r2SCAN run on Ba2SeTe (space group R-3m, No. 166) finished: volume = 40.2 Å³/atom
PBEsol run on AuPdSn (space group P4/nmm, No. 129) finished: resistivity times mean free path, ρλ (along c) = 9.697 10⁻¹⁶ Ω m²
r2SCAN run on Au4Si (space group I-42m, No. 121), -3% [110] uniaxial strain finished: density of states within about 0.2 eV of the Fermi level = 0.107 states/eV per atom, energy relative to the unstrained cell = 1.657 meV/atom, uniaxial stress, positive in tension = -1.280 GPa
HISS run on PdTaNbS4Se2 (space group Cm, No. 8) finished: density of states within about 0.4 eV of the Fermi level = 0.092 states/eV per atom
r2SCAN run on L21 Ni2MgSb finished: volume = 14.3 Å³/atom [lab value: volume 13.84 Å³/atom (diffraction)]
PET-MAD-S 1.6 (machine-learned potential) run on Sc3InN4 (space group Cmmm, No. 65), under biaxial strain of +1.5% in the (001) plane finished: energy relative to the unstrained cell = 6.982 meV/atom, mean in-plane stress, positive in tension = 6.238 GPa
HSE06+D3(BJ) run on SiTe2 (space group Ibam, No. 72), pressurized to 6 GPa finished: density of states within about 0.2 eV of the Fermi level = 0.153 states/eV per atom
OFR2 run on delta-Ni2Al3 (space group P-3m1, No. 164) finished: density of states within about 0.4 eV of the Fermi level = 0.276 states/eV per atom
PBEsol run on Mg2InHf3Ir6 (space group Immm) finished: formation energy = -0.71 eV/atom
LDA run on ZrSn2S5Se (space group P3m1), -0.8% biaxial strain in the (0001) plane finished: calculated smallest direct gap = 0.991 eV
N12 run on Y2Ir2Cu (space group Immm, No. 71) finished: formation energy = -0.58 eV/atom
PBEsol run on Mg4CdZnO6 (space group P-3m1), -1.6% uniaxial strain along [0001] (remark: without LO-TO splitting) finished: highest zone-center phonon = 646 cm-1
MACE-MPA-0 (machine-learned potential) run on InAl3N3As (space group R3m, No. 160), under biaxial strain of +0.75% in the (0001) plane finished: lowest optical phonon at the zone centre (negative if imaginary) = 70.34 cm⁻¹
PET-MAD-S 1.6 (machine-learned potential) run on BaHfP2 (space group C2/m, No. 12) finished: volume = 24.5 Å³/atom
r2SCAN run on TaZnGaMg (space group I-4m2, No. 119), fixed TaZnGaAl cell finished: density of states within about 0.2 eV of the Fermi level = 0.670 states/eV per atom, mean Fermi velocity = 3.894 10⁵ m/s, Drude plasma energy (mean over directions) = 4.595 eV, Drude plasma energy (in the basal plane) = 4.255 eV, Drude plasma energy (along c) = 5.209 eV, resistivity times mean free path, ρλ (mean over directions) = 11.10 10⁻¹⁶ Ω m²
rVV10 run on NaTaOCl4 (space group C2, No. 5) (remark: without LO-TO splitting) finished: highest zone-center phonon = 484 cm-1
SOGGA run on Ba2MgCdZn2Se6 (space group C2/m) finished: volume = 24.5 Å³/atom
LDA run on TaMoAs2 (space group Imm2, No. 44) (remark: without LO-TO splitting) finished: highest zone-center phonon = 293 cm-1
PET-OMat-S (machine-learned potential) run on CaSr3S4 (space group P4/mmm, No. 123) finished: bulk modulus = 50 GPa
v2-sregTM run on AgAl5 (space group P-1) finished: density of states within about 0.2 eV of the Fermi level = 0.331 states/eV per atom
HSE06 run on SrCr2C2 (space group I4/mmm) finished: volume = 14.8 Å³/atom
r2SCAN run on LaAs2O4I (space group P4/mmm, No. 123) finished: formation energy = -1.71 eV/atom
HSE06 run on Sr2AgAuCu2Si4 (space group C222, No. 21) finished: density of states within about 0.2 eV of the Fermi level = 0.256 states/eV per atom
PBEsol run on RbGaSbH (space group P3m1, No. 156) (remark: doubtful) finished: static dielectric constant = 13.5